Calculated properties

PtPb$_{2}$ [Fm-3m, no. 225]
functional: r²SCAN+rVV10
shear elastic modulus: 16 GPa
modulus of elasticity: 44 GPa

EuFe2Os2B4 [P-4]
functional: GGA-PBE
shear elastic modulus: 112 GPa
modulus of elasticity: 286 GPa

ScZrBe$_{4}$ [F-43m, no. 216]
functional: r²SCAN
shear elastic modulus: 53 GPa
modulus of elasticity: 135 GPa

Li2Mg2Hf4Os3 [I4/mmm], no spin
functional: r²SCAN
shear elastic modulus: 49 GPa
modulus of elasticity: 118 GPa

Ce1 Ru2 Si2 [I4/mmm]
functional: GGA-PBE
shear elastic modulus: 76.8 GPa
modulus of elasticity: 195 GPa

TlAgCdSe2 [P-3m1]
functional: r²SCAN+rVV10
shear elastic modulus: 10.8 GPa
modulus of elasticity: 29.4 GPa

ZrN$_{2}$ [I4/mcm, no. 140]
functional: r²SCAN
shear elastic modulus: 159 GPa
modulus of elasticity: 400 GPa

TlBiSe$_{2}$ [R-3m, no. 166]
functional: r²SCAN+rVV10
shear elastic modulus: 23 GPa
modulus of elasticity: 58 GPa

Ti2Al5Si [I-4m2]
functional: r²SCAN
shear elastic modulus: 93 GPa
modulus of elasticity: 221 GPa

La2U3O12 [P-3m1]
functional: r²SCAN
shear elastic modulus: 48.5 GPa
modulus of elasticity: 133 GPa

YOsGa [Pnma, no. 62]
functional: r²SCAN
shear elastic modulus: 37 GPa
modulus of elasticity: 101 GPa

HoGa$_{3}$ [R-3m, no. 166]
functional: r²SCAN
shear elastic modulus: 47 GPa
modulus of elasticity: 118 GPa

LuPd2Zn [Fm-3m]
functional: GGA-PBE
shear elastic modulus: 10.4 GPa
modulus of elasticity: 30 GPa

FeNiB [Fmmm, no. 69]
functional: r²SCAN
shear elastic modulus: 117 GPa
modulus of elasticity: 302 GPa

K2NaYF6 [Fm-3m]
functional: r²SCAN
shear elastic modulus: 21.1 GPa
modulus of elasticity: 54 GPa

LuPd$_{2}$Si$_{2}$ [I4/mmm, no. 139]
functional: r²SCAN
shear elastic modulus: 54 GPa
modulus of elasticity: 143 GPa

TbBi2O4Br [P4/mmm]
functional: GGA-PBE
shear elastic modulus: 34 GPa
modulus of elasticity: 86 GPa

VO2F [P31]
functional: r²SCAN+U
shear elastic modulus: 43.3 GPa
modulus of elasticity: 92 GPa

ThOSe [P4/nmm]
functional: r²SCAN
shear elastic modulus: 63.8 GPa
modulus of elasticity: 163 GPa

KCd$_{4}$As$_{3}$ [R-3m, no. 166]
functional: r²SCAN
shear elastic modulus: 21 GPa
modulus of elasticity: 54 GPa

VPdP$_{8}$ [P-31c, no. 163]
functional: r²SCAN
shear elastic modulus: 86 GPa
modulus of elasticity: 202 GPa

FeAl$_{2}$O$_{4}$ [I4$_{1}$/amd, no. 141]
functional: r²SCAN+U
shear elastic modulus: 85.9 GPa
modulus of elasticity: 226 GPa
observed: FeAl2O4 (Fd-3m): shear modulus = 84.5 GPa (single crystal, MHz ultrasonics)

cubic perovskite PbGeO$_{3}$
functional: r²SCAN
shear elastic modulus: 120 GPa
modulus of elasticity: 298 GPa

NiAs-type LaI
functional: r²SCAN
shear elastic modulus: 32 GPa
modulus of elasticity: 77 GPa

TaCuSi$_{2}$ [P4/nmm, no. 129]
functional: r²SCAN
shear elastic modulus: 112 GPa
modulus of elasticity: 278 GPa

LaMo$_{4}$C$_{4}$ [I4/m, no. 87]
functional: r²SCAN
shear elastic modulus: 98 GPa
modulus of elasticity: 253 GPa

KBa$_{2}$Ta$_{3}$O$_{10}$ [Amm2, no. 38]
functional: r²SCAN+rVV10
shear elastic modulus: 50 GPa
modulus of elasticity: 129 GPa

YAlWO$_{6}$ [P312, no. 149]
functional: r²SCAN
shear elastic modulus: 80 GPa
modulus of elasticity: 208 GPa

Li2EuGe [Fm-3m]
functional: r²SCAN
shear elastic modulus: 26.1 GPa
modulus of elasticity: 64 GPa

HgPtCl6 [R-3]
functional: r²SCAN+rVV10
shear elastic modulus: 14 GPa
modulus of elasticity: 36 GPa

EuRh$_{2}$As$_{2}$ [I4/mmm, no. 139]
functional: r²SCAN
shear elastic modulus: 30 GPa
modulus of elasticity: 79 GPa

YIr$_{5}$ [P6/mmm, no. 191]
functional: r²SCAN
shear elastic modulus: 105 GPa
modulus of elasticity: 276 GPa